DFT results

When a Mg2CdO3(10-10) slab (P-3m1) (thickness t = 5.4 Å) is calculated with PBE, the ionization potential (IP) is 2.79 eV.
When a B27 TiSi(100) slab (thickness t = 16.1 Å) is calculated with PBEsol, the mean NN distance is 2.455 Å, the z_max − z_min of the slab's atomic positions is 14.57 Å and the shortest interatomic distance d_min is 2.369 Å.
When As substituting for Se in Mg2SSe (P-4m2) (1 in 8) is calculated with r2SCAN, the calculated largest eigenvalue gap in the neighborhood of the Fermi level is 2.401 eV and the calculated gap between the highest occupied and lowest unoccupied levels is 0.000 eV.
When an ordered Ge0.5Si0.5O2(110) slab (C222_1) (thickness t = 15.2 Å) is calculated with HSE06@PBE, the calculated direct band gap is 6.044 eV.
We ran HSEsol on Al2GaN3 (I4/mmm) and found that its calculated largest eigenvalue gap in the neighborhood of the Fermi level is 3.938 eV and its calculated gap between the highest occupied and lowest unoccupied levels is 3.938 eV. In experiments on Al2GaN3 (alloy, P63mc), the band gap is 4.87 eV (film, optical transmittance and reflectance).
We ran PBE on the (001) surface of Ag2CO3 (P21/m) (4.9 Å film) and found that its E_vac − E_CBM is 4.32 eV.
When the (100) surface of SnSi2 (I-4m2) (8.2 Å film, hydrogen-capped) is calculated with PBEsol, the calculated electronic band gap is 0.72 eV.
We ran PBEsol on PtSn4 (Ccce) and found that its lattice parameter a is 6.416 Å, its unit cell dimension b is 11.34 Å, its unit-cell parameter c is 6.410 Å, its mass per unit volume is 9.541 g/cm3, its mean NN distance is 2.784 Å and its shortest interatomic distance d_min is 2.784 Å. As measured, it has a = 6.426, b = 11.381, c = 6.397 Å (diffraction, on the paper's own axes).